DFT results

compound, space group, case, experiment, theory, remark, result
Ga3Sr2, C2/c, "Ge_Ga (site 3 of 3), 1 in every 18 substituted", -, DFT-LDA, -, density of states within about 0.4 eV of the Fermi level 0.543 states/eV per atom
chalcopyrite AgAlSe2, I-42d, "Li substituting for Al, 1 in 8", undoped AgAlSe2 (I-42d): band gap 2.55 eV, HSE06 hybrid DFT, "doubtful: the moment doesn't fit the electron count, so bands are partly filled on this k-mesh", calculated widest gap near the Fermi level 2.093 eV; calculated gap between filled and empty levels 0.000 eV; net spin moment of the cell 1.747 μB; largest spin moment on one atom 0.163 μB